DFT results

formula; space group; system; lab value; functional; result
monoclinic Ba5GeN2; No. 11; -; -; DFT (r2SCAN); "density 4.60 g/cm³; energy above competing phases 31 meV/atom; cohesive energy 3.56 eV/atom; states at Fermi level 0.32 per eV per atom"
orthorhombic Cr3GaPt4; No. 65; -; -; DFT (r2SCAN); "shear modulus 97 GPa; Young's modulus 250 GPa"
MgSiN2; R-3m; (10-14) surface; -; DFT (PBEsol); ionization potential 4.70 eV
CaHfO; F-43m; -; -; DFT (r2SCAN); "density 7.51 g/cm³; energy above competing phases 544 meV/atom; cohesive energy 5.36 eV/atom; states at Fermi level 0.36 per eV per atom"
Mn2Cu; I4/mmm; -; -; DFT (r2SCAN); "shear modulus 61 GPa; Young's modulus 154 GPa"
monoclinic AsSbTe3; No. 12; start: r²SCAN; -; G₀W₀@r2SCAN; "least direct gap by G0W0 from r2SCAN 0.94 eV; excess of the least direct gap over the band gap by G0W0 from r2SCAN 0.17 eV"
C3Sb4; R-3m; -; -; r2SCAN+rVV10; net moment 0.00 μB per atom
hexagonal Ba2CrFeO5; No. 189; -; -; r2SCAN+U; "largest atomic moment 3.64 μB; magnetisation 0.00 T; lead of parallel spins over the best other order -120 meV per magnetic atom"
triclinic F2Na15O18ReSn4; No. 2; -; -; r2SCAN+rVV10; energy of formation -2.03 eV per atom
rhombohedral FeGaInN4Y; No. 160; -; -; DFT (r2SCAN); net moment 0.00 μB per atom
monoclinic ILa4O4Sb; No. 12; -; -; r2SCAN+D4; "shear modulus 35 GPa; Young's modulus 89 GPa"
CuBi3; R-3m; -; -; r2SCAN+rVV10; energy of formation 0.18 eV per atom
orthorhombic CuNi3O4; No. 65; -; -; r2SCAN+U; "shear modulus 90 GPa; Young's modulus 235 GPa"
tetragonal CsSi; No. 142; -; -; DFT (r2SCAN); net moment 0.00 μB per atom
orthorhombic Ag2O3Si; No. 19; spin-unpolarized; -; DFT (r2SCAN); energy of formation -1.58 eV per atom
hexagonal AcGa3Zr5; No. 191; -; -; DFT (r2SCAN); volume 22.3 Å³ per atom
monoclinic Cr2H12K3Mo; No. 12; -; -; hybrid DFT (HSE06); computed band gap 2.62 eV
Mn3Se2S; Cc; -; -; r2SCAN+rVV10; volume 23.3 Å³ per atom
monoclinic AlB2O6Y; No. 15; -; -; r2SCAN0; computed band gap 9.06 eV
cubic Ba2CaIrO6; No. 225; -; volume = 14.63 Å³/atom (298 K, diffraction); r2SCAN+rVV10; volume 14.5 Å³ per atom
orthorhombic Cl3PbRb; No. 63; -; -; r2SCAN+rVV10; energy of formation -1.80 eV per atom
In3SnGeBiAs2; R3m; -; -; DFT (r2SCAN); bulk modulus 49 GPa
NiPd2Ag; P4/mmm; -; -; DFT (r2SCAN); volume 14.6 Å³ per atom
Th3IrH4O4; Amm2; -; -; r2SCAN+rVV10; energy of formation -2.36 eV per atom